| Formula | Symmetry | Case | experimental value | Functional | Result |
|---|---|---|---|---|---|
| MgZrN2 | I41/amd | - | - | HSE06+D3 | theoretical band gap 1.5 eV |
| Sc8HfN6 | R-3 | - | - | r2SCAN+rVV10 | volumetric mass density 4.92 g/cm³; E_hull (compound itself excluded from the hull) 28 meV atom⁻¹; atomization energy per atom 6.41 eV per atom; DOS at EF 0.33 per eV per atom |
| Hf3Zr6O | Cmc21 | S interstitial defect (S_{i}) | - | r²SCAN | Eb of one added S atom 2.93 eV; volume occupied by a single inserted S atom 18.1 Å³; M_tot(host cell + one S atom) − M_tot(host cell) 0.00 μB |
| TbFeSi2 | P21/m | - | - | r²SCAN | volumetric mass density 6.89 g/cm³; E_hull (compound itself excluded from the hull) -15 meV atom⁻¹; DOS at EF 0.36 per eV per atom |
| C54-TiSi2 | - | neutral vacant Si site (Va_{Si}) | - | r2SCAN with the RPA's correction | vacancy formation energy for the most electronegative species with RPA correction 2.41 eV |
| PtS | P42/mmc | - | - | r²SCAN | shear modulus 36 GPa; tensile modulus 99 GPa |
| Nb2B3 | Cmcm | - | - | r2SCAN+rVV10 | volumetric mass density 7.22 g/cm³; E_hull (compound itself excluded from the hull) -7 meV atom⁻¹; atomization energy per atom 7.33 eV per atom; DOS at EF 0.26 per eV per atom |
| CaPdPb | Pnma | - | CaPdPb (P-62m): volume 23.00 Å³/atom (diffraction) | r²SCAN | cell volume per atom 24 Å³ per atom |
| NaH8BC4O4 | C2/c | - | - | r2SCAN+rVV10 | volumetric mass density 1.65 g/cm³; E_hull (compound itself excluded from the hull) 188 meV atom⁻¹; atomization energy per atom 4.60 eV per atom |
| (110)-oriented Ni7Pd surface | Fm-3m | - | - | r²SCAN | E_surf 2.3 J/m2 |
| ZrTiAg | I4mm | - | - | r²SCAN | theoretical band gap 0.0 eV |
| (221)-oriented A15 Nb3Os surface | - | - | - | r²SCAN | workfunction 3.8 eV |